Computed values

compound & symmetry & method & remark & result & measured \\
\hline
NiSrSeO$_6$ & P312 & HLE16 & - & hole eff. mass (directional harmonic avg.) 3.716 m₀ & - \\
Rb$_3$CsSb$_2$F$_{10}$ & Amm2 & DFT (LDA) & doubtful & hole eff. mass (directional harmonic avg.) 7.434 m₀ & - \\
BiNaSSe & R3m & DFT-r2SCAN & doubtful & hole eff. mass (directional harmonic avg.) 0.791 m₀ & - \\
Ba4N2HI & R-3m & DFT-r2SCAN & - & hole eff. mass (directional harmonic avg.) 1.401 m₀ & - \\
MgZn$_2$BaSi$_2$O$_8$ & P-3 & DFT-PBEsol & doubtful & hole eff. mass (directional harmonic avg.) 3.867 m₀ & - \\
ThHfF$_8$ & I-4m2 & EV93 & doubtful & hole eff. mass (directional harmonic avg.) 3.334 m₀ & - \\
AgCuAl2S4 & I-4 & DFT (LDA) & - & hole eff. mass (directional harmonic avg.) 0.786 m₀ & - \\
Al$_5$AsSb$_4$ & Cm & DFT-PBEsol & - & hole eff. mass (directional harmonic avg.) 0.192 m₀; polycrystalline shear modulus in the Voigt-Reuss-Hill approximation 30.57 GPa; Hill Young's modulus E$_H$ 77.72 GPa; Poisson's ratio (Hill) 0.271; calculated Vickers hardness (empirical relation) 4.616 GPa & - \\
Zn$_2$Li$_2$RbCsS$_4$ & C2 & mBEEF & - & hole eff. mass (directional harmonic avg.) 0.788 m₀; mixing enthalpy with respect to C2/c RbLiZnS$_2$ and C2/c CsLiZnS$_2$ 3.186 meV atom⁻¹ & - \\
SnSrRb$_2$S$_4$ & I-42m & DFT-PBEsol & doubtful & hole eff. mass (directional harmonic avg.) 0.832 m₀ & - \\
SnSrAuAgCl$_6$ & R3 & r2SCAN+D3(BJ) & - & hole eff. mass (directional harmonic avg.) 2.351 m₀; maximum phonon frequency at Γ (simulation cell) 240.8 cm-1 & - \\
ZnPbMg$_2$Se$_4$ & I-42m & DFT-PBEsol & - & hole eff. mass (directional harmonic avg.) 0.726 m₀; polycrystalline shear modulus in the Voigt-Reuss-Hill approximation 7.07 GPa; Hill Young's modulus E$_H$ 20.16 GPa; single-crystal elastic constant C11 63.57 GPa; single-crystal elastic constant C12 42.56 GPa & - \\
Mn$_3$MgSTe$_3$ & C2 & DFT-PBEsol & doubtful & hole eff. mass (directional harmonic avg.) 1.242 m₀ & - \\
HfBaAs$_2$O$_8$ & P-3 & DFT-r2SCAN & doubtful & hole eff. mass (directional harmonic avg.) 2.126 m₀ & - \\
CsRb3K2Tl2Te4 & Pm & DFT-PBEsol & - & hole eff. mass (directional harmonic avg.) 7.945 m₀; polycrystalline shear modulus in the Voigt-Reuss-Hill approximation 4.02 GPa; Hill Young's modulus E$_H$ 10.81 GPa; Poisson's ratio (Hill) 0.345; longitudinal sound speed in the polycrystalline material 1.998 km/s & - \\
AuCs$_4$IBrCl & P2/m & DFT-PBEsol & doubtful & hole eff. mass (directional harmonic avg.) 1.543 m₀ & - \\
La$_2$CdBaO$_5$ & Immm & vdW-DF-cx & - & hole eff. mass (directional harmonic avg.) 1.051 m₀ & - \\
PbCdSeTe & P3m1 & DFT-r2SCAN & - & hole eff. mass (directional harmonic avg.) 0.668 m₀ & - \\
Rb2SeBr4I2 & C2/m & optB88-vdW & doubtful & hole eff. mass (directional harmonic avg.) 1.196 m₀ & - \\
AgCaSb & F-43m & vdW-DF-cx & doubtful: the gap is so narrow that the bands may be inverted & hole eff. mass (directional harmonic avg.) 0.051 m₀ & AgCaSb (Pnma): hole mass = 0.5 m_e (polycrystal, 323 K, Seebeck and Hall data) \\
Zn$_6$S$_5$O & Pm & DFT-PBEsol & - & hole eff. mass (directional harmonic avg.) 0.390 m₀; polycrystalline shear modulus in the Voigt-Reuss-Hill approximation 34.25 GPa; Hill Young's modulus E$_H$ 90.44 GPa; maximum phonon frequency at Γ (simulation cell) 447.1 cm-1; mixing enthalpy with respect to R3m ZnO and R3m ZnS 56.10 meV atom⁻¹; Poisson's ratio (Hill) 0.321 & - \\
In3Ga5Se5S3 & P3m1 & r2SCAN+D3(BJ) & - & hole eff. mass (directional harmonic avg.) 0.388 m₀ & - \\
Pd$_2$SiGeS$_8$ & P-1 & HSE06+D3(BJ) & - & hole eff. mass (directional harmonic avg.) 0.629 m₀; polycrystalline shear modulus in the Voigt-Reuss-Hill approximation 37.08 GPa; Hill Young's modulus E$_H$ 90.95 GPa; maximum phonon frequency at Γ (simulation cell) 456.1 cm-1; mixing enthalpy with respect to C2/m PdSiS$_4$ and C2/m PdGeS$_4$ 1.896 meV atom⁻¹; Poisson's ratio (Hill) 0.227 & - \\
PbBaF$_4$ & P4/mmm & PBEsol+D3 & - & hole eff. mass (directional harmonic avg.) 2.774 m₀; polycrystalline shear modulus in the Voigt-Reuss-Hill approximation 24.70 GPa; Hill Young's modulus E$_H$ 66.85 GPa; Poisson's ratio (Hill) 0.353; longitudinal sound speed in the polycrystalline material 4.109 km/s & - \\
Mg$_2$SiGeAs$_4$ & I-4 & SG4 & - & hole eff. mass (directional harmonic avg.) 0.199 m₀; polycrystalline shear modulus in the Voigt-Reuss-Hill approximation 24.15 GPa; Hill Young's modulus E$_H$ 63.92 GPa; single-crystal elastic constant C11 93.68 GPa; single-crystal elastic constant C12 46.23 GPa & - \\
Hg$_2$Cs$_2$Br$_2$I$_3$Cl & Pm & DFT-PBEsol & doubtful & hole eff. mass (directional harmonic avg.) 2.038 m₀ & - \\
InTlK$_2$O$_4$ & P2/m & DFT (LDA) & doubtful & hole eff. mass (directional harmonic avg.) 1.325 m₀ & - \\
AuCs$_5$O$_2$Te & P4/mmm & LAK & doubtful & hole eff. mass (directional harmonic avg.) 1.968 m₀ & - \\
TiSiO$_4$ (titanium orthosilicate) & I-4m2 & DFT (LDA) & doubtful & hole eff. mass (directional harmonic avg.) 3.817 m₀ & - \\
GaTaO$_4$ (gallium tantalate) & F-43m & DFT-r2SCAN & doubtful & hole eff. mass (directional harmonic avg.) 3.527 m₀ & - \\
Rh$_2$Ti$_2$SbAs & P-4m2 & DFT-r2SCAN & - & hole eff. mass (directional harmonic avg.) 0.592 m₀ & - \\
NaAlSnO4 & I-4 & TM & doubtful & hole eff. mass (directional harmonic avg.) 4.565 m₀ & - \\